First-principles data

| Formula | Space group | measured | Functional | Remark | Formation energy [eV per atom] |
|---|---|---|---|---|---|
| ordered Hf0.5Ti0.5VSe4 | Cmm2 | - | PBE | - | -0.79 |
| intermetallic NiAg3 | Pm-3m | - | PBE | - | 0.18 |
| Nb8CN7 | C2/m | - | LAK | doubtful: it includes the strain energy of another functional's geometry | -1.17 |
| rutile WO2 | P42/mnm | WO2 (P21/c): formation enthalpy = -589.5 kJ/mol (298.15 K) | PBE | - | -1.85 |
| PbHgSSe | Pmm2 | - | PET-OMat-S (machine-learned potential) | - | -0.25 |
| AuLi2AsS4 | P-42m | - | WC | - | -0.48 |
| lanthanum yttrium cobalt boride LaYCo8B2 | P6/mmm | - | PBE | - | -0.26 |
| CoInNi | P3m1 | - | MACE-MPA-0 (machine-learned potential) | - | 0.36 |
| ordered NiGe0.125Si0.875 | Pm | - | PET-OMat-S (machine-learned potential) | - | -0.45 |
| cubic YSn3 | - | formation enthalpy = -209.2 kJ/mol (calorimetry) | PET-OMat-S (machine-learned potential) | - | -0.45 |
| Y3InP4 | Pm-3m | - | LDA | - | -1.24 |
| TaMoS2Se2 | P3m1 | - | MACE-MPA-0 (machine-learned potential) | doubtful: it includes the strain energy of another functional's geometry | -0.82 |
| Li4GeO4 | P-1 | - | MACE-MPA-0 (machine-learned potential) | - | -2.09 |
| BaSrPdO3 | Imm2 | - | PBEsol | - | -2.09 |
| NaInSTe | Pmm2 | - | LDA | doubtful: it includes the strain energy of another functional's geometry | -0.61 |
| ordered Hf0.5Ti0.5Si2 | F222 | - | LDA | doubtful: it includes the strain energy of another functional's geometry | -0.62 |
| Au5HBr4 | I4/mmm | - | PBE+D3(BJ) | - | 0.03 |
| intermetallic FeAu2Ni | P4/mmm | - | WC | - | 0.13 |
| hafnium tin oxide Hf3SnO8 | P2/m | - | revPBE | doubtful: it includes the strain energy of another functional's geometry | -2.88 |
| ZrNbCN | R3m | - | PBEsol | - | -1.23 |
| indium gallium aluminum nitride InGaAlN3 | P3m1 | - | PBE | doubtful: it includes the strain energy of another functional's geometry | -0.45 |
| Sb3GaPAs3 | Pmm2 | - | PBEsol | - | 0.01 |
| BiInO2Te | I4mm | - | PBE | doubtful: it includes the strain energy of another functional's geometry | -0.86 |
| ordered Ti1.5Zr1.5C2 | P3m1 | - | MACE-MPA-0 (machine-learned potential) | - | -0.67 |